compound; symmetry; system; experiment; method; remark; static relative permittivity
anatase TiO₂; -; +1% biaxial strain in the (001) plane; unstrained TiO2 (anatase, I41/amd): static permittivity = 31 (average over directions); r²SCAN+D3(BJ); -; 55.4
Al₃GaN₄; Pm; +2% biaxial strain in the (010) plane, other dimensions held; -; r²SCAN; -; 9.0
14H-SiC; -; -; SiC (phase not stated): static permittivity = 10.2 (at low temperatures); PBE; -; 10.5
wurtzite ZnO; P6₃mc; -1% uniaxial strain along [0001]; unstrained ZnO (P63mc): static permittivity = 8.2 (infrared value, clamped); PBE; doubtful; 10.9
γ-MgH₂; Pbcn; started as Pca21; -; r²SCAN; -; 9.9
zinc-blende GeC; F-43m; +2% biaxial strain in the (001) plane; -; PBEsol; -; 11.3
GaLiO₂; P3m1; -; GaLiO2 (Pna21): static permittivity = 8.5 (for longitudinal-wave transducer element); PBE; doubtful; 10.0
MgB₂ZrO₆; R3̄; on the lattice of MgB2TiO6; -; PBEsol; -; 13.6
fluorite CdF₂; -; +2.4% biaxial strain in the (111) plane; unstrained CdF2 (Fm-3m): static permittivity = 8.33 (300 K, at 0.1-10 MHz); PBE; -; 10.0
HfSiC2; P3m1; -; -; PBE; doubtful; 18.4
cubic HfO₂; -; -; static permittivity = 22 (single crystal, 298 K, stabilized with 15% yttria); PBE; -; 38.7
Sn₃SiC₄; P4̄3m; -; -; PBEsol; -; 13.2
WMoS3Se; P3m1; -4.5% biaxial strain in the (0001) plane, other dimensions held; -; PBE+D3(BJ); -; 13.5
rhombohedral AsI₃; R3̄; on the lattice of SbI3; unstrained AsI3 (D0_5, trigonal, R-3): static permittivity = 5.4 (at 375 MHz); PBE+D3(BJ); -; 17.6
GeO₂; P6₂22; on the lattice of TiO2; unstrained GeO2 (P42/mnm): static permittivity = 14.5 (single crystal, in the basal plane, infrared reflectance); r²SCAN+D3(BJ); -; 6.3
NaK₂Cl₃; P3̄m1; +0.75% biaxial strain in the (0001) plane; -; PBEsol; -; 5.8
Ba₂PCl; R3̄m; +1.6% uniaxial strain along [11-20]; -; PBEsol; doubtful; 17.1
vacancy-ordered double perovskite PtCs₂Cl₆; Fm3̄m; -1.5% biaxial strain in the (001) plane; -; PBEsol; -; 5.5
HgMg₃O₄; Cmmm; -1.5% biaxial strain in the (100) plane; -; PBE; doubtful; 22.4
LiNa₃S₄; P6̄m2; -1% uniaxial strain along [0001]; -; PBEsol; doubtful; 8.9
TiSiC2; P63mc; -; -; PBEsol; doubtful; 19.5
zinc-blende AlAs; F-43m; at 2 GPa; AlAs (F-43m) at ambient pressure: static permittivity = 10.06 (300 K, derived from the measured refractive index); LDA; -; 11.3
YScGaN3; P3m1; -; -; r²SCAN; -; 50.1
cristobalite-type AlPO₄; I4̄; -; AlPO4 (phase not stated): static permittivity = 3 (microwave dielectric ceramic); PBE; -; 3.8